| Compound | Symmetry | Method | Mean atomic volume [Å³/atom] | measured |
|---|---|---|---|---|
| tetragonal indium monotelluride | I4/mcm | r2SCAN | 33 | InTe (Fm-3m): volume 29.22 Å³/atom (diffraction) |
| rhombohedral NaPbF3 | R3c | r2SCAN | 16 | - |
| monoclinic ScMoO2 | C2/c | r2SCAN+U+rVV10 | 14 | - |
| rhombohedral ThZr2Co9 | R-3m | r2SCAN | 14 | - |
| orthorhombic ZnGaAlO4 | Imma | r2SCAN | 10 | - |
| pyrochlore scandium disilicate | Fd-3m | r2SCAN | 9 | Sc2Si2O7 (C2/m): volume 11.47 Å³/atom (diffraction) |
| monoclinic VReOF5·4H2O | P21 | r2SCAN+U+rVV10 | 9 | - |
| RbAg2Br3 | Cmcm | r2SCAN+rVV10 | 32 | - |
| hexagonal ZrFe3Ge2 | P63/mmc | r2SCAN | 15 | - |
| B1 potassium bromide | - | r2SCAN+rVV10 | 35 | volume 35.94 Å³/atom (diffraction) |
| RhB | P-6m2 | r2SCAN | 10 | - |
| orthorhombic sodium magnesium hydride | Pnma | r2SCAN | 11 | volume 11.38 Å³/atom (diffraction) |